How well do first-principles methods describe Cs2CuBr4 (Pnma)?

### Volume
| source | value | notes |
|---|---|---|
| measured | 37.30 Å³/atom | diffraction |
| r²SCAN | 37.99 Å³/atom | calculated |
| r²SCAN+rVV10 | 36.08 Å³/atom | calculated |
| r²SCAN+U+rVV10 | 36.11 Å³/atom | calculated |